Computed values

Calculations on tetragonal CrPt5As (P4/mmm) with PBEsol yield a total magnetic moment per atom of 0.45 μB/atom.
Calculations on orthorhombic Ag3CuRu2 (Amm2) (under biaxial strain of +0.75% in the (001) plane) with PBEsol yield a total magnetic moment per atom of 0.00 μB/atom.
With r2SCANh, we obtain for Sr2CrTaO6 (P4/mbm) (remark: not the ground state) a total magnetic moment per atom of 0.30 μB/atom.
With BLYP, we obtain for trigonal LaNiO6Br (P312) (remark: not the ground state) a total magnetic moment per atom of 0.00 μB/atom.
Calculations on orthorhombic Mn5Ni6Si (Immm) with PBEsol yield a total magnetic moment per atom of 1.68 μB/atom.
Calculations on monoclinic Co2Ag2Rh3 (Cm) with HSEsol (remark: doubtful: the cell isn't fully relaxed) yield a total magnetic moment per atom of 1.05 μB/atom.
With PBEsol, we obtain for CrAg2 (Cmcm) (on the lattice of CrPt2) a total magnetic moment per atom of 1.23 μB/atom.
Calculations on hexagonal Fe6AlGaB (P-6) (FM ordering) with MS-PBEl yield a total magnetic moment per atom of 1.56 μB/atom.
With HSE06, we obtain for 2H delafossite copper(I) chromite (FM configuration) a total magnetic moment per atom of 0.75 μB/atom.
Calculations on trigonal Fe7Ni2 (P-3m1) (+3.6% biaxial strain in (0001), no Poisson relaxation) with BEEF-vdW yield a total magnetic moment per atom of 2.21 μB/atom.
With r²SCAN, we obtain for Co7Ni (P-6m2) a total magnetic moment per atom of 1.63 μB/atom.
Calculations on CuP2CrSe6 (C2) with B3PW91 yield a total magnetic moment per atom of 0.30 μB/atom.
Calculations on FeSi-type chromium monogermanide (under biaxial strain of -2% in the (001) plane) with rSCAN yield a total magnetic moment per atom of 0.93 μB/atom.
With r2SCAN+SOC, we obtain for tetragonal NbFeIr2 (P4/mmm) a total magnetic moment per atom of 0.51 μB/atom.
Calculations on rhombohedral PuPt (R-3m) with PBEsol+SOC (remark: not the ground state) yield a total magnetic moment per atom of 1.65 μB/atom. As measured, PuPt (Cmcm) has a saturation moment per atom of 0.11 μB (magnetisation).
With LDA (VWN), we obtain for monoclinic Mn3Co2Pt3Ni4 (P2/m) (shear strain of +2.25% between the [100] and [010] directions) a total magnetic moment per atom of 1.18 μB/atom.
With HSE06, we obtain for LuNiO3 (Pnma) (+4.5% shear strain between [010] and [100]) a total magnetic moment per atom of 0.20 μB/atom.
Calculations on orthorhombic CuTiF6 (copper(II) hexafluorotitanate) (Immm) (same cell size and shape as CuZrF6) with HSE06 yield a total magnetic moment per atom of 0.12 μB/atom.
With HSE12s, we obtain for tetragonal MnFe8Pt3Pd4 (P4mm) a total magnetic moment per atom of 2.13 μB/atom.
Calculations on tetragonal Ag2CoSnS4 (I-4) (under biaxial strain of +1% in the (001) plane) with r2SCAN+rVV10 yield a total magnetic moment per atom of 0.00 μB/atom.
Calculations on monoclinic Fe5Co3NiPd (Cm) (under uniaxial strain of +0.75% in the [010] direction) with PBEsol yield a total magnetic moment per atom of 1.98 μB/atom.
Calculations on orthorhombic Mn2In (Cmcm) with LDA (remark: not the ground state) yield a total magnetic moment per atom of 1.85 μB/atom.
Calculations on tetragonal NbAl2Co (I4/mmm) (FM ordering) with WC yield a total magnetic moment per atom of 0.17 μB/atom.
With PBEsol, we obtain for tetragonal NdYIn2Al4 (P4/mmm) a total magnetic moment per atom of 0.44 μB/atom.
Calculations on rhombohedral SrRhCl6 (R-3m) with r²SCAN yield a total magnetic moment per atom of 0.12 μB/atom.
With r2SCAN+D3(BJ), we obtain for W2VSe4Te2 (P3m1) (-3% biaxial strain in the (0001) plane, other dimensions held) a total magnetic moment per atom of 0.11 μB/atom.
Calculations on CuFeS2 (I-4) (+1.5% uniaxial strain along [001]) with r²SCAN yield a total magnetic moment per atom of 0.00 μB/atom.
Calculations on monoclinic Ni3Ag2PtCu9 (Cm) with r²SCAN yield a total magnetic moment per atom of 0.10 μB/atom.
With PBEsol, we obtain for MnCu3Fe6Al6 (C2) (-1% biaxial strain in the (010) plane) a total magnetic moment per atom of 0.19 μB/atom.
With optB86b-vdW, we obtain for Pt7Ni (Fm-3m) (-1% uniaxial strain along [111]) a total magnetic moment per atom of 0.22 μB/atom.
Calculations on hexagonal Hf2FeN (P63/mmc) with r²SCAN yield a total magnetic moment per atom of 0.29 μB/atom.
With HSE06, we obtain for tetragonal MnAgIn2Te4 (I-42m) (+3% biaxial strain in (001), no Poisson relaxation) a total magnetic moment per atom of 0.54 μB/atom.